Simulation summary

Within DFT-LDA, a nanosheet of MoWNb2S6Se2 (biaxially strained in plane by +1.5%) is found to have a density of states N(E) averaged over approximately E_F ± 0.2 eV of 0.501 states/eV per atom.
NiSbTe4 (P2/m) (-1.6% uniaxial deformation along [100]) was studied in PBE+D3(BJ), where its density of states N(E) averaged over approximately E_F ± 0.2 eV equals 0.593 states/eV per atom.
A nanosheet of germanium (Ge) was studied in DFT-LDA (remark: doubtful), where its density of states N(E) averaged over approximately E_F ± 0.2 eV equals 0.153 states/eV per atom.
Within DFT (PBEsol), SnCu3Ni3Li (Amm2) (-2.4% equibiaxial strain in (100), other strain components zero) is found to have a density of states N(E) averaged over approximately E_F ± 0.2 eV of 0.446 states/eV per atom, an energy relative to the unstrained structure of 16.14 meV atom⁻¹ and a mean biaxial stress (tension positive) of -9.395 GPa.
Ni3PdSi4 (Pm) (biaxially strained by +1.5% in the (100) plane) was studied in vdW-DF, where its density of states N(E) averaged over approximately E_F ± 0.2 eV equals 0.303 states/eV per atom.
Within DFT-LDA, MoTiSSe3 (P3m1) (at 3 GPa) is found to have a density of states N(E) averaged over approximately E_F ± 0.2 eV of 0.369 states/eV per atom.
ZrHf4CN4 (R3m) (+2.4% uniaxial deformation along [1-100]) was studied in DFT (PBEsol), where its density of states N(E) averaged over approximately E_F ± 0.2 eV equals 0.296 states/eV per atom.
Within PBE+D3(BJ), PtTaS4 (P2/m) (at 2 GPa) is found to have a density of states N(E) averaged over approximately E_F ± 0.2 eV of 0.569 states/eV per atom.
Ta3Hf2N5 (R-3m) (lattice fixed to that of Hf2W3N5) was studied in optB88-vdW, where its density of states N(E) averaged over approximately E_F ± 0.2 eV equals 0.363 states/eV per atom.
Within revTPSS, Cu3NiIr2 (P-3m1) is found to have a density of states N(E) averaged over approximately E_F ± 0.2 eV of 0.911 states/eV per atom, a DOS spin polarization near E_F of -16.26 % and a largest local magnetic moment (spin contribution) of 0.699 μB.
Mo (P63/mmc) was studied in DFT (PBE), where its density of states N(E) averaged over approximately E_F ± 0.2 eV equals 1.350 states/eV per atom, its average Fermi velocity equals 4.991 10⁵ m/s and its energy relative to fcc equals 13.94 meV atom⁻¹.
Within WC, NaCl-type indium(III) arsenide (-1.6% uniaxial deformation along [110]) is found to have a density of states N(E) averaged over approximately E_F ± 0.2 eV of 0.553 states/eV per atom and an average Fermi velocity of 8.485 10⁵ m/s.
ZnCdNI (R3m) (lattice fixed to that of MgZnNI) was studied in DFT (PBE), where its density of states N(E) averaged over approximately E_F ± 0.2 eV equals 0.124 states/eV per atom.
cubic calcium ruthenium trioxide was studied in rSCAN (remark: doubtful: the run may have ended in a false, metastable or unconverged electronic or spin state), where its density of states N(E) averaged over approximately E_F ± 0.2 eV equals 0.982 states/eV per atom and its largest local magnetic moment (spin contribution) equals 0.000 μB.
TaSn2S6 (P-3m1) was studied in DFT-LDA, where its density of states N(E) averaged over approximately E_F ± 0.2 eV equals 0.230 states/eV per atom.
TiZrHf2Si4 (Pm) (+4.5% equibiaxial strain in (001), other strain components zero) was studied in DFT-LDA, where its density of states N(E) averaged over approximately E_F ± 0.2 eV equals 0.312 states/eV per atom.
Bi2S2Te (I4/mmm) (at 2 GPa) was studied in DFT (PBEsol) (remark: doubtful), where its density of states N(E) averaged over approximately E_F ± 0.2 eV equals 0.103 states/eV per atom.
C15 Fe2Zr was studied in DFT (PBE), where its density of states N(E) averaged over approximately E_F ± 0.2 eV equals 0.840 states/eV per atom, its DOS spin polarization near E_F equals -15.63 % and its largest local magnetic moment (spin contribution) equals 1.762 μB. Experiment gives it an ordered moment of 2.11 μB (for Fe, leaving out a diffuse negative magnetisation, at 4.2 K, by polarised neutron diffraction, on a single crystal).
Within DFT-LDA, Al4C2Ge (R3m) (at 6 GPa) is found to have a density of states N(E) averaged over approximately E_F ± 0.2 eV of 0.279 states/eV per atom.
As2S2Te (I4_1md) (lattice fixed to that of Ga2S2Te) was studied in DFT (PBEsol), where its density of states N(E) averaged over approximately E_F ± 0.2 eV equals 0.425 states/eV per atom.
NiIrSi (F-43m) (lattice fixed to that of CoNiSi) was studied in DFT (PBEsol), where its density of states N(E) averaged over approximately E_F ± 0.2 eV equals 0.629 states/eV per atom, its average Fermi velocity equals 4.279 10⁵ m/s, its elastic stiffness coefficient c11 equals 387.3 GPa, its elastic stiffness coefficient c12 equals 348.8 GPa, its elastic stiffness coefficient c44 equals -36.61 GPa and its largest local magnetic moment (spin contribution) equals 0.000 μB.
Within DFT (PBE), W3GePb5 (Fmm2) is found to have a density of states N(E) averaged over approximately E_F ± 0.2 eV of 0.682 states/eV per atom.
A nanosheet of Bi2ZrHfBr2 (biaxially strained in plane by +0.5%) was studied in DFT (PBE), where its density of states N(E) averaged over approximately E_F ± 0.2 eV equals 0.510 states/eV per atom, its energy relative to the unstrained structure equals 0.275 meV atom⁻¹ and its avg. in-plane σ_2D (tension > 0) equals 0.310 N/m.
Within DFT (PBE), SnSi2CGe2 (P3m1) is found to have a density of states N(E) averaged over approximately E_F ± 0.2 eV of 0.270 states/eV per atom.